Q: What does mBJ give for C substituting for N in chalcopyrite BeSiN2 (I-42d) (1 in 16)?
A: The net magnetic moment of the simulation cell (spin only) is 1 Bohr magnetons and the maximum spin magnetic moment on a single atom is 0.374 Bohr magnetons.

Task: estimate the HSE06 result for a neutral molybdenum-on-selenium antisite defect (Mo_Se) (site 4 of 4) in WMo3Se8 (Pmm2, no. 25) (supercell of 24 atoms).
Answer: computed largest energy gap near the Fermi level 0.923 eV, computed HOMO-LUMO gap 0.923 eV, net magnetic moment of the simulation cell (spin only) 2 Bohr magnetons and maximum spin magnetic moment on a single atom 2.246 Bohr magnetons

Task: estimate the PBE result for CdZnSSe (P3m1, no. 156).
Answer: cell parameter a 4.120 Å, c-axis lattice parameter 6.759 Å, density ρ 4.827 g cm⁻³, mean nearest-neighbour distance 2.442 Å and smallest interatomic separation 2.354 Å

Q: What does PBE+D3 give for Li2AlGaI8 (I-42m, no. 121) (remark: doubtful: it includes the strain energy of another functional's geometry)?
A: The mixing enthalpy with respect to P-4m2 LiGaI4 and P-4m2 LiAlI4 is -7.116 meV/atom.

Q: What does r2SCAN+D3(BJ) give for a substitutional arsenic impurity at the tellurium site (As_Te) (site 6 of 9) in BiSbTe3 (P3m1, no. 156) (doped with 3.7% arsenic)?
A: The cell parameter a is 4.320 Å, the c-axis lattice parameter is 30.84 Å, the average nearest-neighbor distance at the 6-coordinate dopant site is 3.058 Å and the relative change in volume per atom is -1.611 %.

Q: What does PBEsol give for SrPd2As2 (100) (I4/mmm, no. 139) (4.4-Å-thick slab)?
A: The DOS within ~0.2 eV of EF is 0.420 states/eV per atom.

Q: What does r²SCAN give for Ti2TaNi3Ge3 (Amm2, no. 38) (remark: doubtful: it includes the strain energy of another functional's geometry)?
A: The ΔEf is -0.57 eV per atom.

Task: estimate the r²SCAN result for a substitutional copper impurity at the zinc site (Cu_Zn) (site 1 of 2) in ZnO (P6_3mc, no. 186) (doped with 25% copper).
Answer: net magnetic moment of the simulation cell (spin only) 1 Bohr magnetons and maximum spin magnetic moment on a single atom 0.619 Bohr magnetons

Task: estimate the PBEsol result for NbN (110) (I4_1md, no. 109) (4.1-Å-thick slab).
Answer: WF 2.94 eV
Experiment gives NbN (phase not stated) a work function of 3.92 eV.

Task: estimate the WC result for a nanosheet of Ge2SSe (P2_1/m, no. 11) (2-layer slab).
Answer: EA 3.68 eV

Task: estimate the PET-MAD-S 1.6 (machine-learned potential) result for Co2NiSi6 (Immm, no. 71).
Answer: volume 12.6 Å3/atom

Q: What does PBE give for Fe2Ni3Al5 (010) (C2/m, no. 12) (7.9-Å-thick slab) (remark: doubtful)?
A: The WF is 4.92 eV.

Q: What does HSEsol give for a substitutional bismuth impurity at the calcium site (Bi_Ca) in SrCaTi2O6 (I-42m, no. 121) (1 out of 4) (remark: doubtful: the cells may be in different spin or electronic states, so their differences needn't come from the stated change)?
A: The computed largest energy gap near the Fermi level is 3.483 eV.

Task: estimate the AM05 result for a neutral Cd vacancy (site 3 of 3) in Cd5ZnSe6 (R3) (24-atom cell) (remark: doubtful: the moment doesn't fit the electron count, so bands are partly filled on this k-mesh).
Answer: net magnetic moment of the simulation cell (spin only) 1.356 Bohr magnetons and maximum spin magnetic moment on a single atom 0.175 Bohr magnetons

Q: What does PBE+rVV10L give for a neutral nitrogen vacancy defect (Vac_N) in ScN (I4/mmm, no. 139) (in-plane strain: -3% biaxial, plane: (001), cell size: 32 atoms, μ_N at the N-rich limit) (remark: doubtful: it includes the strain energy of another functional's geometry)?
A: The energy of formation is 3.53 eV.

Task: estimate the PBEsol result for CaMg2WO6 (P2_1/c, no. 14) (remark: doubtful).
Answer: mh* (harmonic average over directions) 2.466 m₀

Q: What does RPBE give for the (100) surface of YSc2InN4 (I-4m2) (9.3 Å film)?
A: The computed VBM–CBM gap is 1.08 eV.

Q: What does PBE+D3(BJ) give for a nanosheet of InGaSe2 (Cm, no. 8) (2-layer slab)?
A: The conduction-band effective mass is 0.15 m₀.

Task: estimate the PBEsol result for Fe5Rh4Co (P4/m) (remark: doubtful: the average over energy may be far from the value at the Fermi level itself, and can even change the other way).
Answer: DOS within ~0.4 eV of EF 0.943 states/eV per atom and spin polarisation near the Fermi level -56.99 %

Task: estimate the PBE result for Ni2In3 (10-10) (P-3m1, no. 164) (3.8-Å-thick slab) (remark: doubtful: it includes the strain energy of another functional's geometry).
Answer: surface energy 1.12 J m-2

Task: estimate the HSE06@PBE result for a nanosheet of GeSe.
Answer: computed VBM–CBM gap 1.62 eV

Q: What does PBEsol give for In2Ga3As5 (C2, no. 5)?
A: The cell parameter a is 12.99 Å, the b-axis lattice constant is 5.831 Å, the c-axis lattice parameter is 9.189 Å, the density ρ is 5.466 g cm⁻³, the mean nearest-neighbour distance is 2.489 Å and the β angle of the conventional unit cell is 134.8 degrees.

Task: estimate the PBEsol result for β-Si3N4 (0001) (4.4-Å-thick slab).
Answer: ionization energy 5.91 eV

Q: What does HSE06@PBE give for PtPdSe4 (010) (P2_1/c, no. 14) (11.8-Å-thick slab)?
A: The EA is 4.40 eV.

Task: estimate the LDA result for hexagonal ZnS (11-20) (7.6-Å-thick slab).
Answer: EA 3.80 eV
In the lab, ZnS (zincblende, F-43m) shows an electron affinity of 3.9 eV.

Task: estimate the PBE result for LiCoF4 (P2_1/c, no. 14) (remark: not the ground state).
Answer: maximum spin magnetic moment on a single atom 2.941 Bohr magnetons
Measurements on it find an ordered moment of 3.62 μB (for Co, 2 K, neutron powder diffraction).

Task: estimate the EAM (force field) result for 3C-Ag.
Answer: speed of sound (longitudinal, polycrystalline) 3.705 km/s, speed of sound (shear waves, polycrystal) 1.683 km/s and elastic-constant Debye temperature TD 219.3 K
In experiments on Ag (Fm-3m), the longitudinal speed of sound is 3.7 km/s, the transverse speed of sound is 1.59 km/s (293 K, isotropic solid) and the Debye temperature is 226 K (from elastic constants, T to 0 K).

Q: What does rSCAN give for CoPtCu (P3m1) (remark: doubtful: it includes the strain energy of another functional's geometry)?
A: The ΔEf is 0.02 eV per atom.

Task: estimate the LDA result for Se substituting for Cl in Cs2ReCl6 (Fm-3m) (1 in 24).
Answer: net magnetic moment of the simulation cell (spin only) 10.96 Bohr magnetons and maximum spin magnetic moment on a single atom 2.139 Bohr magnetons

Q: What does r²SCAN give for MoCo2B4 (Immm)?
A: The ΔEf is -0.36 eV per atom.

Task: estimate the PBEsol result for Li4PH (I4_1/a, no. 88).
Answer: ⟨ε∞⟩ 6.737 and static refractive index n(0) averaged over directions 2.595

Q: What does PET-OMat-S (machine-learned potential) give for a neutral carbon vacancy defect (Vac_C) (next to 3 Hf and 3 Ta) in TaNb2HfC3 (R3m, no. 160) (28 atoms per supercell, pure elements as reference)?
A: The energy of formation is 1.84 eV.